{"formula": "Cu2TeI2Br4", "sg": "P-1", "xc": "vdW-DF2", "remark": "doubtful", "hole eff. mass (directional harmonic avg.) [m0]": 0.989}
{"formula": "RbAgZrF₆", "sg": "P312, #149", "xc": "HSE06+BSE", "lowest direct exciton binding energy [eV]": 3.126}
{"formula": "Sr₂Mg₂PdPtSi₄", "sg": "C222, #21", "case": "(100)-plane biaxial strain: +1.5%", "xc": "PET-OMat-S (machine-learned potential)", "lowest Γ-point phonon frequency excluding acoustic modes (imaginary reported as negative) [cm-1]": 77.57}
{"formula": "CdHgZn₂S₄", "sg": "Amm2, #38", "xc": "r2SCAN", "density [g cm⁻³]": 5.292, "average nearest-neighbour interatomic distance [Å]": 2.399, "lattice parameter along the a axis [Å]": 3.960, "b-axis length [Å]": 7.913, "c-axis lattice parameter [Å]": 11.46, "mean bond length between the S site and its 4 nearest neighbours [Å]": 2.446}
{"formula": "HgCd2ZnTe4", "sg": "I-4", "xc": "r2SCAN", "ΔH_f [eV per atom]": -0.47}
{"formula": "Pd₈Ga", "sg": "I4/mmm, #139", "xc": "PET-MAD-S 1.6 (machine-learned potential)", "lowest Γ-point phonon frequency excluding acoustic modes (imaginary reported as negative) [cm-1]": 101.7}
{"formula": "LaLu3N2Se2F2", "sg": "Cm", "case": "+1% biaxial strain in the (010) plane, other dimensions held", "xc": "PBEsol", "static relative permittivity": 15.7}
{"formula": "CaCo2SiSn", "sg": "I4mm", "xc": "MACE-MPA-0 (machine-learned potential)", "bulk elastic modulus [GPa]": 105}
{"formula": "NiCu₄", "sg": "I4/m, #87", "case": "(001)-plane biaxial strain: -2.4%", "xc": "HSE06", "mean density of states in a window of roughly ±0.2 eV centred on E_F [states/eV per atom]": 0.290, "strain energy [meV/atom]": 7.538, "mean in-plane stress σ_∥ (positive = tensile) [GPa]": -4.633}
{"formula": "AlInNb₂O₈", "sg": "Cm, #8", "xc": "PBEsol", "CBM effective mass [m0]": 2.07}
{"formula": "CaOsO₄", "sg": "I4₁/a, #88", "xc": "SevenNet-0 (machine-learned potential)", "bulk elastic modulus [GPa]": 78}
{"formula": "Ca2PdPt3", "sg": "R-3m", "xc": "PBEsol", "ΔH_f [eV per atom]": -0.86}
{"formula": "Ag₄CuAu₃Bi₄", "sg": "I4̄2m, #121", "xc": "MACE-MPA-0 (machine-learned potential)", "elastic tensor component C44 [GPa]": 9.02, "Poisson's ratio from the Hill-averaged bulk and shear moduli": 0.415, "longitudinal acoustic velocity (polycrystalline average) [km s⁻¹]": 2.505, "transverse acoustic velocity v_T in polycrystalline form [km s⁻¹]": 0.955, "Debye temperature (elastic) [K]": 113.8}
{"formula": "Sc₄Ga₂N", "sg": "I4/mmm, #139", "xc": "PET-MAD-S 1.6 (machine-learned potential)", "lowest Γ-point phonon frequency excluding acoustic modes (imaginary reported as negative) [cm-1]": 116.3}
{"formula": "Bi2Te3-type In₂Te₃", "case": "ε_[0001] = +1.2%, uniaxial", "xc": "LDA+SOC", "mean density of states in a window of roughly ±0.2 eV centred on E_F [states/eV per atom]": 0.357}
{"formula": "P-Ti₃AlC", "xc": "BEEF-vdW", "mean density of states in a window of roughly ±0.4 eV centred on E_F [states/eV per atom]": 0.709}
{"formula": "BaZnGe", "sg": "P6₃/mmc, #194", "case": "(0001)-plane biaxial strain: +2.4%", "xc": "rMGGAC", "calculated band gap [eV]": 0.00}
{"formula": "Sn5Ge4C3", "sg": "Cm", "xc": "HSE06", "calculated band gap [eV]": 0.00}
{"formula": "NiInSn", "sg": "Ima2, #46", "xc": "LDA", "remark": "doubtful: the cell and its end members may not have kept one structure", "formation energy referenced to the I4/mcm phases of NiIn₂ and NiSn₂ [meV/atom]": -21.70}
{"formula": "wurtzite CdO", "sg": "P6₃mc, #186", "case": "ε_[11̄00] = -1%, uniaxial", "xc": "SOGGA", "lowest Γ-point phonon frequency excluding acoustic modes (imaginary reported as negative) [cm-1]": 52.91}
{"formula": "Sc₃Rh₂In₃", "sg": "P6̄2m, #189", "xc": "WC", "calculated band gap [eV]": 0.00}
{"formula": "Mo2Ru3Ni", "sg": "P3m1", "case": "+2.25% shear strain between [11-20] and [1-100]", "xc": "LDA", "mean density of states in a window of roughly ±0.2 eV centred on E_F [states/eV per atom]": 1.059, "strain energy [meV/atom]": 1.995, "τ [GPa]": 2.305}
{"formula": "Sr₂CrNbO₆", "sg": "C2/m, #12", "xc": "PBEsol", "remark": "not the ground state", "calculated band gap [eV]": 0.41, "expt.": "Sr2CrNbO6 (Fm-3m): band gap = 2.36 eV (diffuse reflectance)"}
{"formula": "AgCuHgGeTe4", "sg": "I-4", "xc": "r2SCAN", "lattice parameter along the a axis [Å]": 6.323, "c-axis lattice parameter [Å]": 12.16, "density [g cm⁻³]": 6.523, "average nearest-neighbour interatomic distance [Å]": 2.634}
{"formula": "KNaTiF₆", "sg": "P312, #149", "xc": "r2SCAN", "mean atomic volume [Å3/atom]": 16.4}
{"formula": "HfSb₂", "sg": "P4/nmm, #129", "case": "applied [110]–[001] shear of +6.75%", "xc": "rMS-RPBEl", "mean density of states in a window of roughly ±0.2 eV centred on E_F [states/eV per atom]": 0.326, "strain energy [meV/atom]": 9.563, "τ [GPa]": 2.080}
{"formula": "Mo₃WIr₂Cu₂", "sg": "C222, #21", "xc": "PBEsol", "bulk elastic modulus [GPa]": 284}
{"formula": "InAl3As4", "sg": "P3m1", "xc": "r2SCAN", "density [g cm⁻³]": 4.250, "average nearest-neighbour interatomic distance [Å]": 2.479, "lattice parameter along the a axis [Å]": 4.077, "c-axis lattice parameter [Å]": 13.45, "mean bond length between the As site and its 4 nearest neighbours [Å]": 2.506}
{"formula": "BeTe", "sg": "F4̄3m, #216", "case": "ε_[110] = -2.25%, uniaxial", "xc": "PBEsol+D3(BJ)+SOC", "mean atomic volume [Å3/atom]": 21.0}
{"formula": "GaAl2BAs4", "sg": "P3m1", "xc": "r2SCAN", "mean atomic volume [Å3/atom]": 20.6}
{"formula": "Sc₂ZnGeO₆", "sg": "R3̄, #148", "xc": "MS1", "mean atomic volume [Å3/atom]": 11.0}
{"formula": "Cs₂InSb", "sg": "Amm2, #38", "xc": "r2SCAN", "ΔH_f [eV per atom]": -0.48}